Within SevenNet-l3i5 (machine-learned potential), rocksalt HfC (under uniaxial strain of +1% in the [001] direction) is found to have a lowest zone-center optical phonon frequency (negative if imaginary) of 280.7 cm^-1. Within MACE-MPA-0 (machine-learned potential), Ga2AlNAs2 [#156] is found to have a lowest zone-center optical phonon frequency (negative if imaginary) of 58.52 cm^-1. B2 AgLa (+1% (001) biaxial strain) was studied in PBE, where its lowest zone-center optical phonon frequency (negative if imaginary) equals 91.98 cm^-1. Within PBE+rVV10L, CSiO4 [#216] is found to have a lowest zone-center optical phonon frequency (negative if imaginary) of -220.6 cm^-1. Within PET-OMat-S (machine-learned potential), MnCd2ZnO4 [#156] is found to have a lowest zone-center optical phonon frequency (negative if imaginary) of 42.37 cm^-1. Within PBEsol, AlBN2 [#156] (P = 4 GPa) is found to have a lowest zone-center optical phonon frequency (negative if imaginary) of 301.0 cm^-1 and an average high-frequency dielectric constant of 4.920. Within r²SCAN+rVV10, Ta2O5 [#11] (remark: doubtful: it relaxed to a cell whose proportions differ from the given one's by over 8%) is found to have a lowest zone-center optical phonon frequency (negative if imaginary) of -109.9 cm^-1. Within PBE, NiCu2Zn [#123] (under uniaxial strain of +3% in the [001] direction) is found to have a lowest zone-center optical phonon frequency (negative if imaginary) of 150.0 cm^-1. Within PBEsol, GeSi7 [#8] (P = 1.5 GPa) is found to have a lowest zone-center optical phonon frequency (negative if imaginary) of 87.20 cm^-1. Ti2GeO6 [#21] (under uniaxial strain of -1.2% in the [100] direction) was studied in PBEsol, where its lowest zone-center optical phonon frequency (negative if imaginary) equals -38.91 cm^-1, its average high-frequency dielectric constant equals 3.235 and its directionally averaged long-wavelength refractive index equals 1.798. Within PBE, BaAg2ZrTe4 [Cmm2] (+3% uniaxial strain along [100]) is found to have a lowest zone-center optical phonon frequency (negative if imaginary) of 26.82 cm^-1. TaNb2Si3C6 [#156] was studied in PET-MAD-S 1.6 (machine-learned potential), where its lowest zone-center optical phonon frequency (negative if imaginary) equals 71.73 cm^-1. Within MACE-MPA-0 (machine-learned potential), KNa7B4O10 [P1] is found to have a lowest zone-center optical phonon frequency (negative if imaginary) of 71.88 cm^-1. Within PBEsol, MgB2ZrO6 [#148] (keeping the MgB2TiO6 lattice) is found to have a lowest zone-center optical phonon frequency (negative if imaginary) of 138.0 cm^-1, an average high-frequency dielectric constant of 3.700, a directionally averaged long-wavelength refractive index of 1.924 and an optical birefringence (extraordinary minus ordinary) of -0.134. Within SevenNet-0 (machine-learned potential), HfW2MoN2 [P4mm] is found to have a lowest zone-center optical phonon frequency (negative if imaginary) of 78.69 cm^-1. Within PET-MAD-S 1.6 (machine-learned potential), AlIn [#187] is found to have a lowest zone-center optical phonon frequency (negative if imaginary) of 58.93 cm^-1. InAs ((110) in-plane biaxial strain of +3%, no out-of-plane cell relaxation) was studied in GFN1-xTB (tight binding), where its lowest zone-center optical phonon frequency (negative if imaginary) equals 202.5 cm^-1. BiSbO4 [#65] was studied in PET-MAD-S 1.6 (machine-learned potential), where its lowest zone-center optical phonon frequency (negative if imaginary) equals 47.17 cm^-1. AuAg3In [#160] was studied in PET-OMAD-S (machine-learned potential), where its lowest zone-center optical phonon frequency (negative if imaginary) equals 42.99 cm^-1. Li2O [#225] (+3.6% (001) biaxial strain) was studied in PBE, where its lowest zone-center optical phonon frequency (negative if imaginary) equals 378.1 cm^-1, its average high-frequency dielectric constant equals 2.949, its directionally averaged long-wavelength refractive index equals 1.717 and its optical birefringence (extraordinary minus ordinary) equals 0.006. When unstrained Li2O (Fm-3m) is measured, the electronic permittivity is 2.68 (infrared reflectivity) and the refractive index is 1.644 (at 589 nm, handbook value). ZnSiN2 [P3m1] (+2.25% biaxial strain in the (0001) plane) was studied in PBEsol, where its lowest zone-center optical phonon frequency (negative if imaginary) equals 161.9 cm^-1. SrCaAlTaO6 [#216] was studied in PET-OMat-S (machine-learned potential), where its lowest zone-center optical phonon frequency (negative if imaginary) equals -138.0 cm^-1. Within PBE, YbScSi2 [#38] is found to have a lowest zone-center optical phonon frequency (negative if imaginary) of 130.5 cm^-1. Within MACE-MPA-0 (machine-learned potential), Sb2Sc5N7 [#119] (remark: doubtful: it relaxed to a cell whose proportions differ from the given one's by over 8%) is found to have a lowest zone-center optical phonon frequency (negative if imaginary) of -141.4 cm^-1. rocksalt AlN (+1.6% (111) biaxial strain) was studied in PET-MAD-S 1.6 (machine-learned potential), where its lowest zone-center optical phonon frequency (negative if imaginary) equals 402.0 cm^-1. Al5PAs2Sb2 [#160] was studied in PET-MAD-S 1.6 (machine-learned potential), where its lowest zone-center optical phonon frequency (negative if imaginary) equals 42.61 cm^-1. WO3 [#221] ((001) in-plane biaxial strain of +3%, no out-of-plane cell relaxation) was studied in PET-OMat-S (machine-learned potential), where its lowest zone-center optical phonon frequency (negative if imaginary) equals -230.8 cm^-1. 2H-CuGaO2 ((0001) in-plane biaxial strain of -1.5%, no out-of-plane cell relaxation) was studied in PET-OMAD-S (machine-learned potential), where its lowest zone-center optical phonon frequency (negative if imaginary) equals 44.71 cm^-1. Within PBE, BaSnP2O8 [C2/m] (-4.5% uniaxial strain along [010], other dimensions held) is found to have a lowest zone-center optical phonon frequency (negative if imaginary) of -54.68 cm^-1, an average high-frequency dielectric constant of 2.941 and a directionally averaged long-wavelength refractive index of 1.715. ZrTi4V2N7 [#160] was studied in PET-OMat-S (machine-learned potential), where its lowest zone-center optical phonon frequency (negative if imaginary) equals 90.87 cm^-1. Within PET-OMat-S (machine-learned potential), NbCr4C5 [R-3m] is found to have a lowest zone-center optical phonon frequency (negative if imaginary) of 52.28 cm^-1. Within PBE, alpha-Zr [P63/mmc] (+2% uniaxial strain along [11-20]) is found to have a lowest zone-center optical phonon frequency (negative if imaginary) of 75.89 cm^-1.